Simulation summary

Crystal, Space group, Case, Functional, Remark, Result, expt.
CaZn2AlSi, Imm2, -, r2SCAN meta-GGA, -, room-temperature resistivity 12 uOhm cm, -
copper(II) cyanamide, "Cmcm, orthorhombic", -, BLYP, -, density of states N(E) averaged over approximately EF ± 0.4 eV 0.529 states/eV per atom, -
KRb2Nb3O9, P3m1, -, DFT (PBEsol), -, calculated band gap 2.3 eV, -
intermetallic TaNb₂Rh₃, "P4/mmm, tetragonal", -, MACE-MPA-0 (machine-learned potential), -, GH 75.94 GPa; Hill Young's modulus EH 204.3 GPa; C11 357.9 GPa; C12 134.2 GPa; C13 153.1 GPa; C33 383.2 GPa, -
tin bismuth selenide SnBi₄Se₇, "P3̄m1, trigonal", -, r2SCAN+rVV10, -, atomic volume 29 Å³/atom, -
bismuth tungsten oxide, "Aea2, orthorhombic", P = 6 GPa, PET-OMat-S (machine-learned potential), -, atomic volume 13 Å³/atom, Bi2WO6 (Pca21) at ambient pressure: volume = 13.55 Å³/atom (diffraction)
chromium monocarbide, "Fm3̄m, cubic", -, SOGGA, -, density of states N(E) averaged over approximately EF ± 0.2 eV 1.079 states/eV per atom; avg. Fermi velocity vF 2.803 10⁵ m/s; spin polarization ratio near the Fermi energy 37.74 %; largest atomic spin magnetic moment 0.732 Bohr magnetons, -
HfVS4, P2/m, -, rVV10, -, unit cell dimension a 5.739 Å; b lattice parameter 3.490 Å; length of lattice vector c 6.067 Å; mass per unit volume 4.887 g/cm3; mean distance to the closest neighbouring atom 2.448 Å; angle β between the conventional lattice vectors a and c 90.07 deg, -
La₂O₂ClBr, "P4mm, tetragonal", -, DFT (PBEsol), -, ΔEf -3.2 eV per atom, -
RuAgCu2, Pmm2, -, DFT-LDA, -, ΔEf 0.4 eV per atom, -
Na3EuBi2S6, C2/m, -, DFT (PBEsol), -, ΔEf -1.1 eV per atom, -
AuCd2AlS4, I-42m, -, AM05, -, atomic volume 23 Å³/atom, -
copper gallium oxide CuGa₅O₈, "F4̄3m, cubic", -, MACE-MPA-0 (machine-learned potential), -, bulk elastic modulus 159 GPa, -
β-elemental tin, -, "uniaxial [110] strain of +3%, laterally clamped", r2SCAN meta-GGA, -, electron-phonon coupling parameter 0.892; electronic MFP λe (T = 300 K) 7.337 nm, unstrained Sn (I41/amd): electron–phonon coupling constant = 0.72 (tunnelling)
lithium aluminum ditelluride, "P3̄m1, trigonal", -, PET-MAD-S 1.6 (machine-learned potential), -, bulk elastic modulus 38 GPa, -
Hf₂Ti₂N₄SO, "Amm2, orthorhombic", -, SCAN, doubtful: the cell and its end members may not have kept one structure, alloy formation enthalpy from the I4mm parent compounds HfTiN₂O and HfTiN₂S 69.53 meV per atom, -
zirconium vanadium niobium nitride Zr₃V₂NbN₆, "P3m1, trigonal", -, HSEsol, -, calculated band gap 0.0 eV, -
Al₅AsSb₄, "Imm2, orthorhombic", -, HLE16, -, electron effective mass 0.10 m0, -
In2Ga3N4Sb, R3m, -, PET-MAD-S 1.6 (machine-learned potential), -, ΔEf -0.1 eV per atom, -
As₂OSeS, "P1, triclinic", -1.6% biaxial strain parallel to (010), HSE06+D3(BJ), -, calculated band gap 1.3 eV, -
La₄N₂S₃, "C2/c, monoclinic", -, DFT (PBEsol), -, atomic volume 23 Å³/atom, -
intermetallic SrCu₅, "F4̄3m, cubic", -, PBEsol+D3(BJ), -, calculated band gap 0.0 eV, -
hafnium(IV) telluride, "P6₃mc, hexagonal", P = 6 GPa, rev-vdW-DF2, -, density of states N(E) averaged over approximately EF ± 0.2 eV 0.279 states/eV per atom, -
GaAlAsN, "P3m1, trigonal", -, r2SCAN meta-GGA, -, ΔEf -0.4 eV per atom, -
PbHg2ZnTe2S2, Pmm2, -, SCAN, doubtful: it includes the strain energy of another functional's geometry, alloy formation enthalpy from the Pmm2 parent compounds PbHg₂ZnTe₄ and PbHg₂ZnS₄ 63.16 meV per atom, -
lithium silver lanthanum oxide LiAg₂La₃O₆, "C2/m, monoclinic", -, r2SCAN meta-GGA, without LO-TO splitting, top zone-centre optical mode 610 cm⁻¹, -
CsRbLi₂ZrSe₄, "P2, monoclinic", -, HSE06 hybrid DFT, -, mass per unit volume 3.713 g/cm3; mean distance to the closest neighbouring atom 2.814 Å; unit cell dimension a 6.366 Å; b lattice parameter 6.337 Å; length of lattice vector c 7.682 Å; angle β between the conventional lattice vectors a and c 112.7 deg, -
intermetallic CaY₂Al₉, "R3̄m, rhombohedral", -, WC, -, density of states N(E) averaged over approximately EF ± 0.4 eV 0.476 states/eV per atom, -
HfTaAsP, "P6̄m2, hexagonal", -, DFT (PBEsol), -, atomic volume 17 Å³/atom, -
intermetallic MgNiCu, "Imma, orthorhombic", -, r2SCAN meta-GGA, -, electron-phonon coupling parameter 0.187; electronic MFP λe (T = 300 K) 13.23 nm, -
In3P2Bi, I-4m2, -, DFT (PBEsol), "doubtful: the k-mesh, or the interpolation on it, may be too coarse", lowest q = 0 optical phonon frequency ν_opt (minus sign if imaginary) 25.91 cm⁻¹, -
La3YIn2Se3S3, Cm, -, DFT (PBEsol), without LO-TO splitting, top zone-centre optical mode 239 cm⁻¹, -